Simulation summary

We ran r²SCAN0 on rhombohedral KIO₃ (R3m, rhombohedral) and found that its mean atomic volume is 18 Å³/atom. In the lab, KIO3 (P1) shows a volume of 17.78 Å³/atom (diffraction).
When inverse spinel NiFe₂O₄ (Imma, orthorhombic) is calculated with optB88-vdW, the mean atomic volume is 10 Å³/atom.
We ran HSEsol on CsYCdSe₃ (Cmcm, orthorhombic) and found that its mean atomic volume is 31 Å³/atom. In the lab, it shows a volume of 30.91 Å³/atom (153 K, diffraction).
We ran vdW-DF3-opt2 on Tl₂TeI₆ (P2₁/c, monoclinic) and found that its mean atomic volume is 40 Å³/atom. In the lab, it shows a volume of 40.12 Å³/atom (diffraction).
We ran LAK on eta-AuSn₄ (Ccce, orthorhombic) and found that its mean atomic volume is 28 Å³/atom. As measured, AuSn4 (Aea2) has a volume of 24.84 Å³/atom (diffraction).
When NbRh3 (Pm-3m) is calculated with vdW-DF2, the mean atomic volume is 16 Å³/atom. In the lab, it shows a volume of 14.43 Å³/atom (diffraction).
When BaDy₂CuO₅ (Pnma, orthorhombic) is calculated with BLYP, the mean atomic volume is 15 Å³/atom. Experimentally, it has a volume of 13.81 Å³/atom (diffraction).
We ran MACE-MPA-0 (a learned potential that was trained on PBE), at its own relaxed structure and not DFT's on C15 GdFe2 (Fd-3m) and found that its mean atomic volume is 16 Å³/atom.
We ran B3LYP on Na₂WO₄ (Fd3̄m, cubic) and found that its mean atomic volume is 14 Å³/atom. Experimentally, it has a volume of 13.59 Å³/atom (298 K, diffraction).
When Ca₃Ga₃TaSi₂O₁₄ (P321, trigonal) is calculated with PBE0, the mean atomic volume is 12 Å³/atom. Experimentally, Ca3Ga3TaSi2O14 (P321) has a volume of 12.35 Å³/atom (diffraction).
We ran r²SCANh on CdCr₂Se₄ spinel and found that its mean atomic volume is 22 Å³/atom. In the lab, it shows a volume of 22.07 Å³/atom (diffraction).
We ran MACE-MPA-0 (a learned potential that was trained on PBE), at its own relaxed structure and not DFT's on celestine (SrSO₄) and found that its mean atomic volume is 13 Å³/atom. In the lab, SrSO4 (Pnma) shows a volume of 12.78 Å³/atom (diffraction).
When tetragonal CsAuI₃ perovskite (I4/mmm, tetragonal) is calculated with DFT (r2SCAN), the mean atomic volume is 43 Å³/atom. As measured, it has a volume of 41.49 Å³/atom (297 K, diffraction).
We ran DFT (r2SCAN) on ZnSe and found that its mean atomic volume is 23 Å³/atom. As measured, it has a volume of 22.76 Å³/atom (diffraction).
We ran vdW-DF3-opt2 on β-RuP₄ (P1̄, triclinic) and found that its mean atomic volume is 16 Å³/atom. In experiments on RuP4 (P-1), the volume is 15.44 Å³/atom (diffraction).
We ran r²SCAN-L on Cs2CdGe3Se8 (P212121) and found that its mean atomic volume is 33 Å³/atom. In the lab, it shows a volume of 31.10 Å³/atom (293 K, diffraction).